Calculated properties

Crystal; Space group; System; Method; Remark; Result; expt.
RbTaF6; #225; uniaxial [001] strain of +2%, laterally clamped; r2SCAN+D3(BJ)-ATM; -; static relative permittivity 3.5; -
YSc2Al3N6; #156; -; revPBE0; -; calculated minimum direct energy gap 2.904 eV; -
GeSb2S2Te2; #160; -; rVV10; -; "elastic tensor component C44 23.33 GPa; Poisson's ratio (Voigt–Reuss–Hill average) 0.260"; -
MgZnCd5Te7; #8; -; r2SCAN meta-GGA; -; B0 41 GPa; -
TiPd6In; #123; -; HISS; -; calculated bandgap 0.00 eV; -
Ti3Rh5; #123; -; r2SCAN meta-GGA; -; "theoretical density 9.340 g/cm3; avg. NN distance rNN 2.567 angstrom; lattice constant a 3.076 angstrom; lattice parameter c 12.36 angstrom; avg. 1NN shell distance (Rh site) 2.815 angstrom"; -
orthorhombic CuGeO3; #51; uniaxial [010] strain of -0.5%; r2SCAN+D3(BJ); not the ground state; volume per atom 11.7 A^3/atom; unstrained CuGeO3 (Pmma): volume 11.95 Å³/atom (diffraction)
Rb2TlInO4; #10; (010) in-plane biaxial strain of -2%; r2SCAN meta-GGA; -; "strain energy Es 6.505 meV per atom; direction-averaged in-plane stress σip (positive for tension) -3.283 GPa"; -
Cu2HgSiSeTe3; Cm; -3.6% uniaxial strain along [100], other dimensions held; HLE17; -; calculated bandgap 0.51 eV; -
ordered Sn0.25Ge0.75Te; #156; -; HSE06 hybrid DFT; doubtful: it includes the strain energy of another functional's geometry; formation enthalpy -0.04 eV atom⁻¹; -
ScMo2B4; #71; -; BEEF-vdW; -; electronic DOS in a window of about ±0.2 eV centered on the Fermi energy 0.250 states/eV per atom; -
IrRu3; #65; -; vdW-DF3-opt2; -; "electronic DOS in a window of about ±0.2 eV centered on the Fermi energy 0.944 states/eV per atom; average vF 6.481 10⁵ m/s"; -
cubic Hf3N4; #220; uniaxial [110] strain of +3%, laterally clamped; DFT-LDA; -; calculated bandgap 0.92 eV; "unstrained Hf3N4 (cubic Th3P4 type, I-43d): band gap 1.8 eV (nearly direct; spectroscopy combined with theory, soft X-ray spectroscopy)"
In5P2As2Sb; #8; uniaxial [100] strain of +0.8%; r2SCAN+D3(BJ)-ATM; -; "strain energy Es 0.523 meV per atom; applied uniaxial stress (σ > 0 for tension) 0.742 GPa"; -
Cd2HgZnSe4; #8; -; HSE06 hybrid DFT; without LO-TO splitting; highest-frequency Γ mode without LO–TO splitting 202 cm⁻¹; -
ScInAl2N4; #115; at a pressure of 7.5 GPa; DD-r2SCANH; -; calculated bandgap 3.75 eV; -
Al4PAs2Sb; #82; -; GFN1-xTB (tight binding); -; "elastic tensor component C44 36.62 GPa; largest normal-mode wavenumber at the simulation cell's Brillouin-zone center 400.4 cm⁻¹; Poisson's ratio (Voigt–Reuss–Hill average) 0.325; theoretical Vickers hardness (Hv, empirical model) 4.187 GPa; longitudinal wave velocity of the polycrystalline aggregate 5.294 km s⁻¹; transverse sound velocity vt of the polycrystalline aggregate 2.696 km s⁻¹"; -
Sr3SSe2; #164; -; LAK; -; volume per atom 30.4 A^3/atom; -
ZrTi2C; #65; -; r2SCAN meta-GGA; -; "electron-phonon coupling constant λ 0.400; mean free path le of conduction electrons at 300 K 4.238 nm"; -
CdSbO2F; P21/m; -0.5% biaxial strain in the (100) plane; HSE06+D3(BJ); -; volume per atom 15.0 A^3/atom; -
AlIn3P3Sb; #6; uniaxial [100] strain of +2.4%; PET-MAD-S 1.6 (machine-learned potential); without LO-TO splitting; highest-frequency Γ mode without LO–TO splitting 407 cm⁻¹; -
MnZn3Te4; #111; (110) in-plane biaxial strain of +1.6%; DFT (PBEsol); -; total magnetic moment per atom 0.00 μ_B/atom; -
zincblende BP; -; (110) in-plane biaxial strain of -1%; PET-OMat-S (machine-learned potential); -; volume per atom 11.5 A^3/atom; unstrained BP (F-43m): volume 11.77 Å³/atom (diffraction)
Hg3S2Se; #36; -; HSEsol; -; calculated bandgap 0.17 eV; -
CoPt8; #139; +1.5% biaxial (001) strain at constant perpendicular cell length; SevenNet-0 (machine-learned potential); -; "strain energy Es 9.509 meV per atom; direction-averaged in-plane stress σip (positive for tension) 6.464 GPa"; -
MgY3C; #221; -; LAK; -; volume per atom 25.5 A^3/atom; -
Pb3O4; #55; -; DFT (PBEsol); without LO-TO splitting; highest-frequency Γ mode without LO–TO splitting 495 cm⁻¹; Pb3O4 (minium, P42/mbc): highest zone-centre phonon 548 cm⁻¹ (powder, 295 K, micro-Raman)
HfAgSn2; P4/mmm; -; DFT (PBEsol); -; "electronic DOS in a window of about ±0.2 eV centered on the Fermi energy 0.450 states/eV per atom; average vF 5.618 10⁵ m/s; VRH shear modulus G 22.73 GPa; E_Hill 63.35 GPa; elastic tensor component C11 113.0 GPa; elastic tensor component C12 101.0 GPa"; -
TiPdCu2; #59; -; MACE-MPA-0 (machine-learned potential); -; volume per atom 13.8 A^3/atom; -
Zr2AgGa; #123; -; r2SCAN meta-GGA; doubtful; "Drude plasma energy ħω_p along the c axis 3.292 eV; ρλ along the c-axis 26.90 10⁻¹⁶ Ω m²"; -
Sn3ZnO4; Pm; -; DFT (PBEsol); -; electron effective mass m* 0.50 m₀; -
SrPdZnGa2; #119; -; r2SCAN meta-GGA; -; formation enthalpy -0.56 eV atom⁻¹; -